First-principles data

## In2Te5 (diindium pentatelluride) (space group I4/m), +1.5% uniaxial strain along [001]
PBEsol results
volume: 33.5 Å³/atom
observed: unstrained In2Te5 (C2/c): volume = 35.19 Å³/atom (diffraction)

## Ge2GaSb3Se8 (space group C222)
PET-OMat-S (machine-learned potential) results
energy of formation: -0.17 eV/atom

## ordered HfTe0.5Se0.5S, sheet, +1% biaxial strain in its plane
PBEsol results
ionization energy: 5.52 eV

## SeTeW, sheet, -0.5% biaxial strain in its plane
PET-OMat-S (machine-learned potential) results
energy relative to the unstrained cell: 0.660 meV/atom
mean in-plane stress, positive in tension: -0.622 N/m

## AgGa2Ti (space group Fm-3m)
AM05 results
net moment: 0.12 μB/atom

## As2PbSn, sheet
PBE results
remark: doubtful
electron affinity: 3.61 eV

## Si6TiWZr (space group P2)
LDA results
remark: doubtful: it includes the strain energy of another functional's geometry
energy of formation: -0.55 eV/atom

## BaO6PbZr2 (space group Pmm2), +0.5% uniaxial strain along [010]
PBEsol results
longest distance from Ba to its first shell of neighbours: 3.140 Å
mean transverse strain: -0.122 %

## BiSbTe3, sheet
BLYP results
remark: doubtful: it includes the strain energy of another functional's geometry
energy of formation: -0.15 eV/atom

## AlVRe2 (space group F-43m), +1.5% uniaxial strain along [001]
CHGNet 0.3.0 (machine-learned potential) results
energy relative to the unstrained cell: -0.175 meV/atom
uniaxial stress, positive in tension: -0.272 GPa

## AsCa3I3 (space group Pm-3m)
r2SCAN results
mean electron mass: 0.38 m_e

## Cl6KRbTi (space group F-43m), -0.5% uniaxial strain along [001]
PBEsol results
volume: 26.1 Å³/atom

## AlCuRu (space group F-43m), +3% biaxial strain in the (111) plane, other dimensions held
vdW-DF2 results
lowest optical phonon at the zone centre (negative if imaginary): 147.5 cm⁻¹

## WTe2 (tungsten ditelluride), sheet
LDA results
electron affinity: 3.73 eV

## RhY2Zn (space group P4/mmm), -1.5% biaxial strain in the (001) plane
WC results
remark: doubtful
mean Fermi velocity: 3.823 10⁵ m/s

## ScCu2InO4 (space group C2/m), +2% uniaxial strain along [001]
SevenNet-l3i5 (machine-learned potential) results
volume: 13.8 Å³/atom

## YAlO3 (space group P3m1)
r2SCAN results
calculated smallest direct gap: 3.776 eV

## Cu2O (cuprous oxide) (space group Pn-3m), +6.75% shear strain between [001] and [110]
PBEsol results
remark: without LO-TO splitting
top optical phonon: 664 cm-1
observed: unstrained Cu2O (cuprite, Pn-3m): highest zone-centre phonon = 605 cm⁻¹ (single crystal, infrared reflectance with Kramers-Kronig transformation)

## AlBP2 (space group C2/m), at 2 GPa
PBEsol results
calculated band gap: 0.00 eV

## Cu (copper)
GFN1-xTB (tight binding) results
bulk modulus: 72 GPa
observed: bulk modulus = 139 GPa (fcc, synchrotron powder XRD under pressure)

## SnTe (space group Cmcm), -1.5% uniaxial strain along [100]
rev-vdW-DF2 results
energy relative to the unstrained cell: 0.986 meV/atom
uniaxial stress, positive in tension: -0.664 GPa

## Ag2CuSn (space group P21/m)
PET-OMat-S (machine-learned potential) results
energy of formation: 0.02 eV/atom

## MoCu (space group P4/nmm)
PBEsol results
density of states within about 0.2 eV of the Fermi level: 0.581 states/eV per atom
mean Fermi velocity: 4.004 10⁵ m/s
Drude plasma energy (mean over directions): 5.085 eV
Drude plasma energy (in the basal plane): 5.251 eV
Drude plasma energy (along c): 4.736 eV
resistivity times mean free path, ρλ (mean over directions): 10.19 10⁻¹⁶ Ω m²

## Pb2TiSnO6 (space group P4/mmm)
PBE results
density: 8.497 g/cm³
mean distance to the nearest neighbour: 2.156 Å
lattice constant a: 4.054 Å
lattice constant c: 8.052 Å
mean distance from the Pb site to its 12 nearest neighbours: 2.860 Å